First-principles data

| crystal | space group | theory | remark | magnetization M [μB/atom] | experiment |
|---|---|---|---|---|---|
| hexagonal CaHg₂Zn₃ | No. 191 | PBEsol | - | 0.00 | - |
| Li2HgSCl2 | Cmc21 | r2SCAN+rVV10 | - | 0.00 | - |
| hexagonal MoTe₂ | No. 194 | HSE06+D3 | - | 0.00 | - |
| trigonal Mg₆RhGe₂H₆ | No. 164 | r2SCAN | - | 0.00 | - |
| orthorhombic LiNb₂O₅ | No. 63 | r2SCAN | - | 0.00 | - |
| hexagonal DyHgSn | No. 194 | r2SCAN | 4f moments left out | 0.00 | - |
| rhombohedral Hf₃TaC₄ | No. 166 | r2SCAN | - | 0.00 | - |
| hexagonal NaSnN | No. 186 | optB86b-vdW | - | 0.00 | - |
| tetragonal Pd₅Cd₄Si | No. 123 | PBEsol | - | 0.00 | - |
| orthorhombic ZnAl₂GeN₄ | No. 36 | r2SCAN+rVV10 | - | 0.00 | - |
| CsZnAs | Cmce | r2SCAN+rVV10 | - | 0.00 | - |
| tetragonal TbNi₂As₂ | No. 129 | r2SCAN | 4f moments left out | 0.00 | - |
| WCrCo2B2 | Pmn21 | PBEsol | - | 0.00 | - |
| orthorhombic TlPb₃S₄ | No. 65 | r2SCAN | - | 0.00 | - |
| orthorhombic Ba₂SrAsN | No. 40 | HSE06 | - | 0.00 | - |
| tetragonal Cs₂ScBrF₄ | No. 123 | r2SCAN+rVV10 | - | 0.00 | - |
| monoclinic TbTl₉ | No. 10 | r2SCAN | 4f moments left out | 0.00 | - |
| orthorhombic Ca₂AuN | No. 63 | r2SCAN | - | 0.00 | - |
| LiCoF4 | Cmmm | PBEsol | - | 0.00 | - |
| LiAsP2O7 | P21 | r2SCAN | - | 0.00 | - |
| rhombohedral ScAl₂O₃N | No. 160 | r2SCAN | - | 0.00 | - |
| orthorhombic BN | No. 44 | r2SCAN+D4 | - | 0.00 | - |
| PbSn3Se2S2 | Pm | rev-vdW-DF2 | - | 0.00 | - |
| rhombohedral CrSiTe₃ | No. 148 | r2SCAN+rVV10 | - | 0.60 | saturation moment per atom 0.572 μB (single crystal, 2 K, SQUID magnetometry) |
| orthorhombic Mg₃Au₂Sn₃ | No. 44 | r2SCAN | - | 0.00 | - |
| tetragonal LiOsB | No. 129 | r2SCAN+rVV10 | - | 0.00 | - |
| monoclinic HfTe₃ | No. 11 | r2SCAN+D4 | - | 0.00 | - |
| trigonal LiZn₄N₃ | No. 156 | r2SCAN | - | 0.00 | - |
| cubic RuPd₃Al₄ | No. 229 | r2SCAN | - | 0.00 | - |
| InPb2Bi | R-3m | r2SCAN | - | 0.00 | - |
| rhombohedral SnSiO₃ | No. 148 | HSE06 | - | 0.00 | - |
| tetragonal Rb₂KZrOF₅ | No. 107 | r2SCAN | - | 0.00 | - |